Ni2O4Si spinel; HSE06; computed least direct gap: 4.98 eV; density: 5.34 g/cm³; energy above competing phases: 17 meV/atom; vs experimental value: density 5.346 g/cm³ (spinel, from X-ray cell)
AgLi2Sb (F-43m); r2SCAN+rVV10; density: 5.67 g/cm³; energy above competing phases: 2 meV/atom; cohesive energy: 2.79 eV/atom
Ge4Si3Sn (P-43m); HSE06; computed band gap: 0.79 eV
3R-MoTe2 (R3m); r2SCAN+rVV10; formation energy: -0.30 eV per atom; vs experimental value: MoTe2 (P21/m): formation enthalpy -84 kJ/mol, or -0.2902 eV/atom (powder, 298.15 K, quoted from O'Hare and Hope)
Cd2SeTe (I-42d); HSE06; computed least direct gap: 1.41 eV; computed band gap with spin-orbit coupling: 1.20 eV; density: 5.60 g/cm³; energy above competing phases: 9 meV/atom
ScTiCo2Si2 (P21/m), (001) surface; RPBE (remark: on (001), next to Co and Sc); barrier to splitting gaseous N2 in RPBE: 0.05 eV
Fe2O11Te2W4 (Cmmm); r2SCAN; bulk modulus: 117 GPa
CoNiGa2 (Fm-3m); r2SCAN; formation energy: -0.28 eV per atom
GePtSn (F-43m), temperature: 1200; PET-MAD, by classical dynamics at 300 K; linear thermal expansion at 300 K in dynamics under a universal potential: 12.6 10⁻⁶/K
CaNi4B4 (P42/n), (310) surface, no spin; r2SCAN; work function: 4.07 eV
Ra2InSb2F (P-4m2); r2SCAN+rVV10; density: 7.00 g/cm³; energy above competing phases: 112 meV/atom; cohesive energy: 3.68 eV/atom
CsLa4Ni9ZnGe10 (Cc); r2SCAN; volume: 18.9 Å³ per atom
GeMgO6Te (P-31c); r2SCAN+rVV10; formation energy: -1.86 eV per atom
AlGaN22P12 (Pm); r2SCAN+rVV10; volume: 9.8 Å³ per atom
Fe4BAs2 (I4/mcm), compare: mixture; LDA against the same mixture relaxed again; energy in LDA above the mixture of its competing phases: 91 meV per atom
Na3BaMo4O12 (Im-3), (321) surface; r2SCAN; surface energy: 1.35 J/m²
AgNa2O6TaZn2 (C2/m); HSE06; computed least direct gap: 3.00 eV; computed band gap with spin-orbit coupling: 2.78 eV
Cu2Mg5Te16Zn10 (I-42m), neutral vacancy on the zinc sublattice (VZn); r2SCAN; change of the net moment by a vacancy: 0.00 μB
LaAgPd5ThS8 (Pmmm); r2SCAN; computed band gap: 0.00 eV
AsNa2Rb (Pmmn); r2SCAN+rVV10; shear modulus: 9 GPa; Young's modulus: 23 GPa
Ca2MgPd13Si2 (P4mm), (001) facet; r2SCAN; surface energy: 1.30 J/m²
CdGa15As15Po (Cm); HSEsol; computed band gap: 0.90 eV
S3Sc2Si2Te3 (P1); r2SCAN+rVV10; shear modulus: 17 GPa; Young's modulus: 41 GPa
Cu2Au4Al3 (Imm2); r2SCAN; shear modulus: 35 GPa; Young's modulus: 98 GPa
Be2C (Fm-3m); diffusion Monte Carlo on cohesion (with LDA's fixed nodes, against r2SCAN+rVV10); correction by diffusion Monte Carlo to the cohesive energy: -0.39 eV per atom
F2Ge (P212121), (111) facet; r2SCAN+rVV10; surface energy: 0.28 J/m²
B4C15Si12 (I-43m); HSE06; magnetic moment: 0.00 μB per atom
BO4Ta (Imma); r2SCAN+rVV10; volume: 13.1 Å³ per atom; vs experimental value: BO4Ta (I41/amd): volume 8.82 Å³/atom (diffraction)
AlGa2Ge5Pt8 (Pm); OFR2; formation energy: -0.60 eV per atom
Mn3N4Ti (I4/mmm); r2SCAN; formation energy: -0.92 eV per atom
Ba2O3 (I41/amd); HSEsol; volume: 17.8 Å³ per atom
AlCaO6SbSr (Pc); r2SCAN; formation energy: -2.78 eV per atom